Calculated properties

r2SCAN+D4 predicts that SrCuO6I (P312) has a largest spin moment on one atom of 1.020 μB.
HSE06 predicts that BInN2 (P-4m2, #115) (+3% uniaxial strain along [001], other dimensions held) has a computed band gap of 1.69 eV.
MACE-MPA-0+D3(BJ) (machine-learned potential) predicts that BrI2Sc (C2/m, #12) (remark: without LO-TO splitting) has a top optical phonon of 254 cm⁻¹.
PBEsol predicts that NdScSi (I4/mmm, #139) has a density of 5.160 g/cm³, a mean distance to the nearest neighbour of 2.931 Å, a lattice constant a of 4.216 Å and a mean distance from the Nd site to its 5 nearest neighbours of 3.120 Å. Measurements on NdScSi (I4/mmm) find a = 4.289, c = 15.705 Å (single crystal, single-crystal X-ray diffraction).